First-principles data

- anti-K2NiF4-type Ca4Sb2O: BEEF-vdW volume 26.3 Å³ per atom; vs measured: volume = 25.53 Å³/atom (diffraction)